Crystal & Symmetry & Case & Functional & Remark & Result & lab value \\
\hline
Pb2SBr2 & R-3m & - & LDA & - & volume 29.4 Å³ per atom & - \\
K2Ca2PAs & P4mm & - & PBEsol & - & lattice constant a 5.018 Å; lattice constant c 7.495 Å; density 2.325 g/cm³; mean distance to the nearest neighbour 2.995 Å & - \\
Cd1 Hg3 Se1 Te3 & Cm, no. 8 & - & Stillinger-Weber (force field) & - & shear modulus (Hill average) 16.84 GPa; Young's modulus (Hill average) 44.88 GPa; highest zone-centre vibration of the computed cell 218.5 cm⁻¹; energy of mixing from CdHg3Se4 and CdHg3Te4 in the I-42m structure 4.912 meV/atom; Poisson's ratio (Hill average) 0.332; longitudinal speed of sound in a polycrystal 2.976 km/s & - \\
ordered Cs$_{0.75}$K$_{0.25}$Au & Pm$\bar{3}$m, no. 221 & - & r2SCAN & - & calculated smallest direct gap 1.753 eV & - \\
CsRb2NbSe3Te & Cm & - & PBEsol & - & volume 38.0 Å³ per atom & - \\
In1 N4 Sc1 Y2 & Cmmm, no. 65 & - & PET-MAD-S 1.6 (machine-learned potential) & - & formation energy -1.50 eV per atom & - \\
YAlSi & I41md & - & r2SCAN+SOC & - & density of states within about 0.2 eV of the Fermi level 0.114 states/eV per atom & - \\
NiAuIn4 & P4/mmm & - & r2SCAN & - & resistivity from phonons at 300 K (in the basal plane) 6.177 μΩ cm; resistivity from phonons at 300 K (along c) 7.780 μΩ cm; electron-phonon coupling constant λ 0.303; electrons' mean free path at 300 K 17.09 nm & - \\
Br6 K1 Na1 Pb2 & R3, no. 146 & - & HSE06 & - & calculated smallest direct gap 3.528 eV & - \\
N3 Ta2 V1 & P6$_3$/mmc, no. 194 & - & PET-MAD-S 1.6 (machine-learned potential) & - & lowest optical phonon at the zone centre (negative if imaginary) 75.59 cm⁻¹ & - \\
PtSnS & Pca21 & - & r2SCAN & - & lattice constant a 6.167 Å; lattice constant b 6.172 Å; lattice constant c 6.144 Å; density 9.824 g/cm³; mean distance to the nearest neighbour 2.501 Å & PtSnS (orthorhombic): density 10.06 g/cm³ (X-ray density) \\
As1 Na2 P1 S4 & P1, no. 1 & +2% [001] uniaxial strain, lateral dimensions fixed & r2SCAN & - & mean distance to the nearest neighbour 2.315 Å; shortest distance from As to its first shell of neighbours 2.177 Å; longest distance from As to its first shell of neighbours 2.355 Å & - \\
triclinic CuWO$_4$ & - & - & HSE06 & not the ground state & lowest optical phonon at the zone centre (negative if imaginary) 91.25 cm⁻¹ & - \\
Mn2 Mo1 Pt1 & P4/mmm, no. 123 & using the CrMn$_2$Pt cell parameters & r2SCAN & doubtful: a control may not isolate what it is meant to, or may not be quite as described & density of states within about 0.2 eV of the Fermi level 0.573 states/eV per atom; mean Fermi velocity 3.564 10⁵ m/s; spin polarisation near the Fermi level -28.97 %; largest spin moment on one atom 3.167 μB & - \\
Ag1 Al1 Ba1 & P4/nmm, no. 129 & - & WC & - & density of states within about 0.2 eV of the Fermi level 0.849 states/eV per atom & - \\
B6 Mo2 Nb3 W1 & C2, no. 5 & - & MS0 & - & volume 10.7 Å³ per atom & - \\
TiPtPd2 & P4/mmm & - & vdW-DF2 & - & lowest optical phonon at the zone centre (negative if imaginary) 91.88 cm⁻¹ & - \\
Zn3SSe2 & I-4m2 & +2.4% biaxial strain in the (001) plane, other dimensions held & PBEsol & - & energy relative to the unstrained cell 9.148 meV/atom; mean in-plane stress, positive in tension 3.306 GPa & - \\
Lu1 Rb1 S2 & P6$_3$/mmc, no. 194 & using the RbScS$_2$ cell parameters & r2SCAN & - & static dielectric constant 10.0 & - \\
ZnPbAs2 & R3m & - & PET-OMat-S (machine-learned potential) & - & volume 27.6 Å³ per atom & - \\
Al1 B2 Ga1 O7 Sr1 & R3, no. 146 & - & MACE-MPA-0 (machine-learned potential) & - & bulk modulus 88 GPa & - \\
wurtzite BeTe & P6$_3$mc, no. 186 & - & PBEsol on HSE06 bands + spin-orbit coupling & - & hole mobility at 300 K (mean over directions) 788.4 cm²/(V s); hole mobility at 300 K (along c) 400.6 cm²/(V s); hole mobility at 300 K (normal to the strained plane) 400.6 cm²/(V s) & BeTe (zincblende, F-43m): hole mobility 20 cm²/(V s) (298 K) \\
Mg5 O6 Zn1 & P31m, no. 157 & - & HSE06 & doubtful: it includes the strain energy of another functional's geometry & energy of mixing from ZnO and MgO in the P63mc structure -3.047 meV/atom & - \\
Ge2 Mo5 Ti1 & P$\bar{4}$m2, no. 115 & - & PBEsol & - & phonon-limited resistivity at 300 K 25.8 μΩ cm & - \\
Pb4SnS3Se2 & Imm2 & -2% biaxial strain in the (100) plane & r2SCAN & - & lattice constant a 4.321 Å; lattice constant b 5.917 Å; lattice constant c 20.89 Å; density 7.471 g/cm³; mean distance to the nearest neighbour 2.948 Å; shortest distance from Se to its first shell of neighbours 2.959 Å & - \\
rhombohedral Bi$_2$Te$_3$ & - & uniaxial strain ∥ [11$\bar{2}$0]: -3% & r2SCAN+rVV10 & - & volume 34.6 Å³ per atom & unstrained Bi2Te3 (R-3m): volume 33.95 Å³/atom (diffraction) \\
Rh1 Ta1 & P4/mmm, no. 123 & - & PBEsol & - & elastic constant C13 193.3 GPa; elastic constant C33 433.0 GPa; elastic constant C44 124.1 GPa; Poisson's ratio (Hill average) 0.336; longitudinal speed of sound in a polycrystal 5.045 km/s; transverse speed of sound in a polycrystal 2.510 km/s & - \\
HfNb2Pt & P42/mmc & - & r2SCAN & - & formation energy -0.52 eV per atom & - \\
Al2 Mn3 Zr1 & P4/mmm, no. 123 & - & HSE06 & - & density of states within about 0.2 eV of the Fermi level 0.367 states/eV per atom; spin polarisation near the Fermi level -29.18 %; shear modulus (Hill average) 50.96 GPa; Young's modulus (Hill average) 126.7 GPa; elastic constant C11 127.9 GPa; elastic constant C12 51.20 GPa & - \\
Ni1 Ru2 Ti1 & P4/mmm, no. 123 & - & HSE06 & - & formation energy -0.32 eV per atom & - \\
Hf1 N2 Zn1 & P3m1, no. 156 & +4.5% [0001] uniaxial strain, lateral dimensions fixed & rMS-RPBEl & - & calculated smallest direct gap 2.053 eV & - \\
Ni1 P1 Y1 & P6$_3$/mmc, no. 194 & - & PBEsol & without LO-TO splitting & highest zone-center phonon 370 cm⁻¹ & - \\